DFT results

We ran vdW-DF-C09 on MnPSe4 (C2/m) and found that its DOS within ~0.2 eV of EF is 0.227 states/eV per atom, its degree of spin polarisation around EF is -19.16 % and its maximum site-projected spin moment is 2.473 μ_B.
When Sc4AgNi2Zn (R-3m) is calculated with LDA (remark: doubtful: it includes the strain energy of another functional's geometry), the formation energy per atom is -0.38 eV atom⁻¹.
We ran PBEsol on In2NAs (R3m) and found that its DOS within ~0.2 eV of EF is 0.195 states/eV per atom.
We ran sX-LDA on Mg2Ga2S5 (P-3m1) ((0001) plane strained biaxially by -1%) and found that its V/N is 19.0 Å^3/atom.
When chalcopyrite LISe (I-42d) is calculated with MACE-MPA-0 (machine-learned potential), the formation energy per atom is -0.89 eV atom⁻¹.
We ran SOGGA on TaMoNiAl (F-43m) (+1.5% uniaxial strain along [001]) and found that its DOS within ~0.2 eV of EF is 0.514 states/eV per atom, its mean carrier speed at the Fermi energy is 2.348 10⁵ m/s, its energy difference ΔE with respect to the unstrained lattice is 1.740 meV/atom and its uniaxial stress σ (positive in tension) is 2.568 GPa.
As measured, YTaO4 (P2/c) has an optical gap of 5.1 eV (at an unstated temperature, from absorption and luminescence, on a powder). When M'-type yttrium orthotantalate is calculated with PBEsol, the calculated bandgap is 3.97 eV.
When C24H22N2O4 (P-1) (P = 1.5 GPa) is calculated with r2SCAN+D3(BJ) (remark: doubtful), the mh* (harmonic average over directions) is 1.940 mₑ.
When RuCu11 (C2/m) is calculated with r2SCAN+rVV10, the formation energy per atom is 0.09 eV atom⁻¹.
When ordered Si0.5Sn0.5 (Pm-3m) is calculated with r²SCAN, the V/N is 21.1 Å^3/atom.
In the lab, unstrained InTe (I4/mcm) shows a band gap of 0.22 eV (polycrystal, optical absorption). We ran HSE03 on NaCl-type indium(II) telluride (+2% [110] uniaxial strain) and found that its calculated bandgap is 0.00 eV.
We ran PET-OMat-S (machine-learned potential) on TiTaIrRu5 (Pmm2) (on the lattice of TiTaIrCo5) and found that its B0 is 555 GPa.
When Cs2LiNF6 (Fm-3m) is calculated with r2SCANh, the calculated direct band gap is 4.090 eV.
We ran PBEsol on YB12 (yttrium dodecaboride) (Fm-3m) (at the lattice parameters of UB12) and found that its DOS within ~0.4 eV of EF is 0.074 states/eV per atom.
We ran PBEsol on CsAuHgTe2 (Cmme) and found that its formation energy per atom is -0.43 eV atom⁻¹.
When Pd8Sn3Pb (Pm) (-1% [100] uniaxial strain) is calculated with PBEsol, the DOS within ~0.4 eV of EF is 0.373 states/eV per atom, the energy difference ΔE with respect to the unstrained lattice is 0.495 meV/atom and the uniaxial stress σ (positive in tension) is -1.083 GPa.